Simulation summary

TaS2 (P21/m, #11); rev-vdW-DF2; volumetric mass density: 7.02 g/cm3; energy relative to competing phases: 16 meV per atom; DOS at EF: 0.31 per eV per atom; vs expt.: TaS2 (hexagonal, P63/mmc): density 6.86 g/cm³
Bi2IrRhHf2 (P-4m2, #115); r2SCAN+rVV10; mean atomic volume: 22 A^3/atom
TbPoF (P213, #198); DFT-r2SCAN; enthalpy of formation: -2.7 eV atom⁻¹
In3AlGeSiAs4 (Pmn21); DFT-HSE06; calculated band-gap energy: 1.1 eV
Ga16Zn5O2N18 (Cm, #8); DFT-r2SCAN; volumetric mass density: 5.46 g/cm3; energy relative to competing phases: 74 meV per atom; E_coh per atom: 4.13 eV atom⁻¹
Cr6HoGe4 (C2, #5); DFT-r2SCAN; mean atomic volume: 16 A^3/atom
IrScLiAs (F-43m, #216); DFT-r2SCAN; bulk elastic modulus: 132 GPa
InFeLa2O6 (C2/m, #12); r2SCAN+U; volumetric mass density: 6.87 g/cm3; energy relative to competing phases: 42 meV per atom
Nb2OTe4Cl10 (P-1, #2); DFT-HSE06; HSE06 electron DOS mass: 1.62 m0; HSE06 conduction-band complexity factor: 1; smallest principal electron effective mass (HSE06): 0.94 m0; maximum eigenvalue of the electron effective mass tensor at the HSE06 level: 3.51 m0; smallest HSE06-calculated vertical energy difference between the electron band and the next band near the CB edge: 0.68 eV; assured electron Fermi-surface complexity factor Nv*K* at the HSE06 level: 1
Al2Zn3Si7Se4 (P-4m2, #115); HSE06 with spin-orbit coupling where it matters, at 300 K; HSE06 electron DOS mass: 0.25 m0
Ca2GeO4 (Pnma), (010) surface; DFT-r2SCAN; specific surface energy: 1.1 J/m2
Bi2RhNbHf4 (I4/mcm, #140); r2SCAN+rVV10; volumetric mass density: 13.21 g/cm3; energy relative to competing phases: 45 meV per atom; E_coh per atom: 5.93 eV atom⁻¹; DOS at EF: 0.79 per eV per atom
Cr2F5 (C2/c, #15); r2SCAN+U; mean atomic volume: 13 A^3/atom; vs expt.: volume 12.85 Å³/atom (diffraction)
Al4Zr5 (P63/mcm, #193); DFT-r2SCAN; volumetric mass density: 5.24 g/cm3; energy relative to competing phases: 64 meV per atom; E_coh per atom: 5.21 eV atom⁻¹; DOS at EF: 0.68 per eV per atom
Hf3GeO8 (P-43m, #215); DFT-r2SCAN; enthalpy of formation: -3.3 eV atom⁻¹
W3Ta2Si10 (C2/m, #12), (151) face; DFT-r2SCAN; work function Φ: 4.4 eV
BeSiP2 (Pmc21, #26), temperature: 300; DFT-r2SCAN; lattice thermal conductivity along the most conductive direction at room temperature (BTE, r2SCAN): 136.19 W/m·K; κL (avg., isotopically pure, 300 K, r2SCAN-BTE): 113.04 W/m·K; Γ_4ph/Γ_total of heat-carrying phonons at room temperature (r2SCAN, BTE): 5.1 %; cutoff MFP giving half of the total lattice thermal conductivity at room temperature by the BTE with the r2SCAN meta-GGA: 292.8 nm; lattice thermal conductivity along the a axis at room temperature from the Boltzmann transport equation with r2SCAN: 136.19 W/m·K; lattice contribution to the thermal conductivity along b at room temperature (Boltzmann transport, r2SCAN meta-GGA): 98.15 W/m·K
Ca12N (P-3m1); DFT-r2SCAN; r2SCAN square-wire resistivity ρ (w = 8 nm, T = 300 K): 30.0 μΩ cm; electron–phonon resistivity ρe-ph at room temperature times mass density: 40.0 μΩ cm g/cm³
MgSe2 (Pnnm, #58); DFT-r2SCAN; enthalpy of formation: -1.0 eV atom⁻¹
ordered Mg0.8Zn0.2Se (R3m, #160); DFT-HSE06; calculated band-gap energy: 3.0 eV
Sn3Cd2Cu13 (I-4m2, #119); DFT-r2SCAN; orientationally averaged coefficient of linear thermal expansion αL at room temperature from fully quasiharmonic r²SCAN calculations: 23.7 ppm/°C; proportion of the positive part of the thermal expansion coefficient α at room temperature cancelled by phonons with Grüneisen parameter γ < 0, from the r2SCAN functional: 0.00 %
NiGeO3 (R-3, #148); Boltzmann equation in the hybrid HSE06 (remark: without scattering by spins); ratio of κL along the most conductive direction to that along the least conductive at room temperature (Boltzmann transport, HSE06): 1.13; lattice thermal conductivity along the least conductive direction at room temperature (BTE, HSE06): 15.58 W/m·K; average lattice thermal conductivity at room temperature from the Boltzmann transport equation (HSE06): 16.94 W/m·K
SOF2 (Cm, #8), (010) face; r2SCAN+rVV10; specific surface energy: 0.1 J/m2
PtBe3Te4 (P42/mmc, #131); r2SCAN+rVV10; calculated band-gap energy: 1.3 eV